Computed values

antiperovskite Sr3GeO (Pnma, no. 62), S substituting for O, 1 in every 8 substituted | r2SCAN meta-GGA | lattice parameter a: 7.297 Å | lattice constant b: 10.23 Å | lattice constant c: 7.190 Å | ⟨d⟩ from the doped site to its 6 NNs: 2.811 Å | ΔV/V (per-atom volumes): 4.033 %
Li2PtH6 (Fm-3m) | r2SCAN meta-GGA | lattice parameter a: 6.691 Å; vs measured: a = 6.768 Å (295 K, powder X-ray diffraction)
Co2B (I4/mcm) | DFT (PBEsol) | lattice parameter a: 4.902 Å | lattice constant c: 4.184 Å; vs measured: a = 4.997, c = 4.213 Å (tetragonal I4/mcm, 0 K)
tetragonal MoCo2Cu (I4/mmm, no. 139) | r2SCAN meta-GGA | lattice parameter a: 3.696 Å | lattice constant c: 6.804 Å | ρ_calc: 9.909 g/cc | avg. NN distance r_NN: 2.512 Å | average distance between Co and its 12 nearest neighbours: 2.546 Å